Simulation summary

When CdHg5S2Se4 [P1] (-1% biaxial strain in the (001) plane) is calculated with HSE, the theoretical Eg^dir is 0.253 eV.
When CaLaZnIn [F4̄3m, #216] is calculated with MACE-MPA-0 (machine-learned potential), the bulk modulus K is 43 GPa.
We ran HISS on CdAl₄P₄Te [R3m, #160] (uniaxial strain ∥ [112̄0]: -1%) and found that its theoretical band gap is 0.94 eV.
We ran r2SCAN+D4 on zinc blende beryllium selenide (at a pressure of 20 GPa) (remark: without LO-TO splitting) and found that its maximum zone-center phonon frequency (no LO-TO splitting) is 638 cm-1. In the lab, BeSe (F-43m) shows a highest zone-centre phonon of 501 cm⁻¹ (film, Raman scattering).
When Co₅PtCu₆ [P6̄2m, #189] is calculated with GGA-PBEsol, the volume is 11.3 A^3/atom.
We ran GGA-PBEsol on VNb₂CN₂ [Amm2, #38] and found that its volume is 10.1 A^3/atom.
When MgSc₃O [Pm3̄m, #221] (sheared by +3% between the [110] and [001] axes) is calculated with r²SCAN, the average distance from each atom to its closest neighbor is 2.418 Å, the shortest Sc–neighbor distance in the first coordination shell is 2.240 Å and the longest center-to-vertex distance in the Sc coordination polyhedron is 2.240 Å.
We ran PET-OMAD-S (machine-learned potential) on ordered In₀.₄Ga₀.₆P [R3m, #160] (remark: without LO-TO splitting) and found that its maximum zone-center phonon frequency (no LO-TO splitting) is 365 cm-1.
When YGaN2 [P-4m2] (+0.5% uniaxial strain along [100]) is calculated with PBEsol on HSE06 bands + spin-orbit coupling, the μh (300 K, directional average) is 42.54 cm²/(V s), the 300 K mobility of holes in the loading direction is 32.20 cm²/(V s) and the mean hole mobility transverse to the applied stress at room temperature is 47.71 cm²/(V s).
We ran GGA-PBEsol on Ti3Nb3Ir2 [Pmm2] (remark: without LO-TO splitting) and found that its maximum zone-center phonon frequency (no LO-TO splitting) is 330 cm-1.
We ran HSE12s on La₃YO [Pm3̄m, #221] (at a pressure of 0.5 GPa) and found that its lowest optical phonon frequency at Γ (imaginary shown as negative) is 97.85 cm-1.
When ZrCu₂Sn [Fm3̄m, #225] is calculated with GGA-PBEsol, the theoretical band gap is 0.00 eV.